GGA-PBEsol predicts that YB₂ (I4/mmm, tetragonal) has a heat of formation of 0.38 eV atom⁻¹. GGA-PBEsol gives WRu₃ (P6₃/mmc, hexagonal) a heat of formation of -0.07 eV atom⁻¹. HSEsol predicts that HfRuIrAl (F-43m) (remark: doubtful) has an electron effective mass m* of 0.21 m_0. DD-PBE0 predicts that CaAl₂S₄ (R-3m, rhombohedral) (applied [1-100]–[0001] shear of +3%) has a computed direct band gap of 3.283 eV. Experiment gives CaAl2S4 (Fddd) an optical gap of 4.83 eV (at 13 K, by optical absorption, on a single crystal). HSE gives SrPt₃P (I4mm, tetragonal) a density of states within about 0.2 eV of the Fermi energy of 0.596 states/eV per atom. PET-OMAD-S (machine-learned potential) gives K₂Sb₂STe₂Se (P1, triclinic) a Voigt–Reuss–Hill shear modulus of 5.91 GPa, a Young's modulus (Voigt–Reuss–Hill average) of 15.38 GPa, a Poisson's ratio (Voigt–Reuss–Hill average) of 0.301, a longitudinal sound velocity v_l (polycrystalline) of 2.233 km/s, a transverse wave speed c_T in a polycrystalline solid of 1.192 km/s and a Debye temperature (elastic) of 122.0 K. GGA-PBEsol gives ZnCrP₂O₇ (P1, triclinic) a heat of formation of -1.98 eV atom⁻¹. HSE gives Ti₅Ga (Cmmm, orthorhombic) (+1% axial strain in the [001] direction) a density of states within about 0.2 eV of the Fermi energy of 0.886 states/eV per atom. GFN1-xTB (tight binding) gives B₄P₂AsSb (Pmm2, orthorhombic) (under 20 GPa) a computed direct band gap of 1.015 eV. HSE predicts that Mg5Sn3Se8 (R-3m) has a volume per atom of 23.3 Å3/atom. HSE predicts that AuPt2Zn (I-4m2) (-3% biaxial strain in the (001) plane) has a volume per atom of 15.2 Å3/atom. r²SCAN gives Na₂LiInBr₂Cl₄ (P1, triclinic) a heat of formation of -1.74 eV atom⁻¹. r2SCAN+rVV10 gives BeO (P4₂/mnm, tetragonal) (+1.2% equibiaxial strain in (001)) a volume per atom of 7.2 Å3/atom. Experimentally, unstrained BeO (P42/mnm) has a volume of 6.97 Å³/atom (diffraction). HSE gives MgPb₃SnS₅ (R3m, rhombohedral) a heat of formation of -0.69 eV atom⁻¹. RPA@r2SCAN predicts that AgZn₂AlO₄ (I-42m, tetragonal) has a heat of formation of -1.89 eV atom⁻¹. r²SCAN predicts that Sr₂AgAl (Amm2, orthorhombic) has a heat of formation of -0.22 eV atom⁻¹.